Computed values

crystal  symmetry  system  functional  result  lab value
barium monogermanide (BaGe)  #63  -  DFT (PBEsol)  density 5.522 g/cm³; mean distance to the nearest neighbour 3.003 Å; lattice constant a 4.980 Å; lattice constant b 11.96 Å; lattice constant c 4.239 Å; mean distance from the Ge site to its 2 nearest neighbours 2.615 Å  a = 5.057, b = 11.942, c = 4.299 Å (diffraction, on the paper's own axes)
ordered Si0.25Ge0.75O2  #71  -  DFT (PBEsol)  density 5.736 g/cm³; mean distance to the nearest neighbour 1.831 Å; lattice constant a 5.674 Å; lattice constant b 6.167 Å; lattice constant c 6.188 Å; mean distance from Ge to its 6 nearest neighbours 1.888 Å  -
CSi2  #119  -  DFT (PBEsol)  density 2.925 g/cm³; mean distance to the nearest neighbour 1.983 Å; lattice constant a 3.239 Å; lattice constant c 14.76 Å; mean distance from the C site to its 4 nearest neighbours 1.925 Å  -
Ag3Cu3Sn2 intermetallic  #187  -  DFT (PBEsol)  density 9.667 g/cm³; mean distance to the nearest neighbour 2.769 Å; lattice constant a 5.781 Å; lattice constant c 4.462 Å; mean distance from the Ag site to its 12 nearest neighbours 2.833 Å  -
SrMg3O4 (strontium magnesium oxide)  #221  -  DFT (PBEsol)  density 3.919 g/cm³; mean distance to the nearest neighbour 2.283 Å; lattice constant a 4.565 Å; mean distance from Sr to its 6 nearest neighbours 2.283 Å; mean distance from Mg to its 6 nearest neighbours 2.283 Å  -
K3BrO  #221  -  DFT (PBEsol)  density 2.555 g/cm³; mean distance to the nearest neighbour 2.802 Å; lattice constant a 5.175 Å; mean distance from the Br site to its 12 nearest neighbours 3.659 Å  -
YSeF  R-3m  -  DFT (r2SCAN)  density 4.727 g/cm³; mean distance to the nearest neighbour 2.345 Å; lattice constant a 4.688 Å; lattice constant c 20.69 Å; mean distance from the Se site to its 4 nearest neighbours 2.851 Å  -
Si2GeC  #115  -  DFT (r2SCAN)  density 3.881 g/cm³; mean distance to the nearest neighbour 2.074 Å; mean distance from C to its 4 nearest neighbours 1.999 Å; mean distance from Ge to its 4 nearest neighbours 2.299 Å  -
Cu2TlS2 (copper thallium sulfide)  #139  -  DFT (PBEsol)  density 7.177 g/cm³; mean distance to the nearest neighbour 2.508 Å; lattice constant a 3.700 Å; lattice constant c 13.37 Å; mean distance from the Cu site to its 4 nearest neighbours 2.320 Å  a = 3.777, c = 13.379 Å
2H delafossite silver cobalt oxide  -  -  DFT (PBEsol)  density 7.717 g/cm³; mean distance to the nearest neighbour 1.948 Å; lattice constant a 2.843 Å; lattice constant c 12.22 Å; mean distance from the Co site to its 6 nearest neighbours 1.895 Å  -
magnesium orthosilicate (Mg2SiO4)  #227  ε_[001] = +0.8%, uniaxial  DFT (PBEsol)  density 3.533 g/cm³; mean distance to the nearest neighbour 1.785 Å; shortest distance from Si to its first shell of neighbours 1.674 Å; longest distance from Si to its first shell of neighbours 1.674 Å; mean transverse strain -0.201 %  unstrained Mg2SiO4 (ringwoodite, Fd-3m): density = 3.56 g/cm³
TaVMoC2 (tantalum vanadium molybdenum carbide)  #160  -  DFT (PBEsol)  density 10.40 g/cm³; mean distance to the nearest neighbour 2.099 Å; lattice constant a 3.023 Å; lattice constant c 21.30 Å; mean distance from the Ta site to its 3 nearest neighbours 2.135 Å  -
tantalum nitride (TaN)  #186  -  DFT (PBEsol)  density 12.67 g/cm³; mean distance to the nearest neighbour 1.965 Å; lattice constant a 3.121 Å; lattice constant c 6.057 Å; shortest distance from Ta to another atom 1.965 Å  TaN (hexagonal, P-62m): density = 14.36 g/cm³ (theoretical (X-ray) density)
B2 YZn  -  under biaxial strain of +2% in the (001) plane  DFT (PBEsol)  density 5.754 g/cm³; mean distance to the nearest neighbour 3.071 Å; shortest distance from Y to its first shell of neighbours 3.071 Å; longest distance from Y to its first shell of neighbours 3.071 Å  -
Al2N  I41/amd  -  DFT (PBEsol)  density 3.293 g/cm³; mean distance to the nearest neighbour 1.959 Å; lattice constant a 4.245 Å; lattice constant c 7.607 Å; mean distance from the Al site to its 3 nearest neighbours 2.069 Å  -
CaSiO3  R-3c  -  DFT (PBEsol)  density 2.833 g/cm³; mean distance to the nearest neighbour 1.737 Å; lattice constant a 5.401 Å; lattice constant c 16.17 Å; mean distance from the Si site to its 3 nearest neighbours 1.586 Å  CaSiO3 (wollastonite, P-1): density = 2.9 g/cm³ (specific gravity)
ordered Zr0.75Ti0.25N  #221  -  DFT (r2SCAN)  density 6.800 g/cm³; mean distance to the nearest neighbour 2.259 Å; lattice constant a 4.518 Å; mean distance from the Ti site to its 6 nearest neighbours 2.259 Å  -
ordered K1.75Li0.25S  #215  -  DFT (PBEsol)  density 1.825 g/cm³; mean distance to the nearest neighbour 3.067 Å; lattice constant a 7.192 Å; mean distance from Li to its 4 nearest neighbours 2.967 Å; mean distance from K to its 4 nearest neighbours 3.138 Å  -
CaZn5 intermetallic  #191  -  DFT (PBEsol)  density 6.076 g/cm³; mean distance to the nearest neighbour 2.653 Å; lattice constant a 5.288 Å; lattice constant c 4.142 Å; mean distance from the Ca site to its 18 nearest neighbours 3.257 Å  a = 5.39, c = 4.22 Å (D2d)
Cu  Fm-3m  +0.8% biaxial strain in the (001) plane  DFT (PBEsol)  density 9.302 g/cm³; mean distance to the nearest neighbour 2.514 Å; shortest distance from Cu to its first shell of neighbours 2.514 Å; longest distance from Cu to its first shell of neighbours 2.539 Å; strain normal to the (001) plane -1.250 %  unstrained Cu (fcc, Fm-3m): density = 8.9 g/cm³ (298 K)
CsCl-type potassium chloride  -  -  DFT (PBEsol)  density 2.367 g/cm³; mean distance to the nearest neighbour 3.239 Å; lattice constant a 3.740 Å; mean distance from the K site to its 8 nearest neighbours 3.239 Å  KCl (sylvite, Fm-3m): density = 2 g/cm³ (specific gravity)
ordered Ba0.75Sr0.25S  #221  -  DFT (PBEsol)  density 4.241 g/cm³; mean distance to the nearest neighbour 3.132 Å; lattice constant a 6.264 Å; mean distance from Ba to its 6 nearest neighbours 3.132 Å; mean distance from Sr to its 6 nearest neighbours 3.132 Å  -
rock-salt LaSe  Fm-3m  +1% biaxial strain in the (001) plane  DFT (PBEsol)  density 6.518 g/cm³; mean distance to the nearest neighbour 3.004 Å; shortest distance from Se to its first shell of neighbours 3.004 Å; longest distance from Se to its first shell of neighbours 3.040 Å; strain normal to the (001) plane -0.192 %  -
LaMg2Ge2 (lanthanum magnesium germanide)  #164  -  DFT (PBEsol)  density 4.512 g/cm³; mean distance to the nearest neighbour 2.800 Å; lattice constant a 4.465 Å; lattice constant c 7.093 Å; mean distance from the Mg site to its 4 nearest neighbours 2.748 Å  -
yttrium thiophosphate (YPS4)  #82  -  DFT (PBEsol)  density 3.113 g/cm³; mean distance to the nearest neighbour 2.170 Å; lattice constant a 6.185 Å; lattice constant c 6.920 Å; mean distance from the Y site to its 4 nearest neighbours 2.728 Å  -
B8PN7  P3m1  -  DFT (PBEsol)  density 3.401 g/cm³; mean distance to the nearest neighbour 1.598 Å; lattice constant a 5.275 Å; lattice constant c 4.365 Å; mean distance from N to its 4 nearest neighbours 1.601 Å; mean distance from P to its 4 nearest neighbours 1.797 Å  -
TiVB2 (titanium vanadium boride)  #123  -  DFT (PBEsol)  density 4.830 g/cm³; mean distance to the nearest neighbour 2.177 Å; lattice constant a 3.084 Å; lattice constant c 4.353 Å; mean distance from the B site to its 6 nearest neighbours 2.179 Å  -
CaBe2P2  P-3m1  -  DFT (PBEsol)  density 2.548 g/cm³; mean distance to the nearest neighbour 2.349 Å; lattice constant a 3.715 Å; lattice constant c 6.547 Å; mean distance from the P site to its 4 nearest neighbours 2.230 Å  a = 3.76, c = 6.641 Å (Guinier X-ray powder diffraction)
rocksalt tin telluride  -  -  DFT (PBEsol)  density 6.622 g/cm³; mean distance to the nearest neighbour 3.137 Å; lattice constant a 6.275 Å; mean distance from the Sn site to its 6 nearest neighbours 3.137 Å  density = 6.445 g/cm³ (single crystal, 300 K), a = 6.313 Å (300 K)
vacancy-ordered double perovskite rubidium hexachloroplatinate  #225  -  DFT (r2SCAN)  density 3.884 g/cm³; mean distance to the nearest neighbour 2.600 Å; lattice constant a 9.965 Å; mean distance from the Pt site to its 6 nearest neighbours 2.335 Å  density = 3.86 g/cm³, a = 9.9 Å (K2PtCl6 type (J1_1))
MgCu2Ge (magnesium copper germanide)  #225  -  DFT (r2SCAN)  density 6.649 g/cm³; mean distance to the nearest neighbour 2.629 Å; lattice constant a 6.071 Å; mean distance from the Mg site to its 8 nearest neighbours 2.629 Å  -
Na3AgBr4 (sodium silver bromide)  #221  -  DFT (PBEsol)  density 4.154 g/cm³; mean distance to the nearest neighbour 2.916 Å; lattice constant a 5.833 Å; mean distance from Ag to its 6 nearest neighbours 2.916 Å; mean distance from Na to its 6 nearest neighbours 2.916 Å  -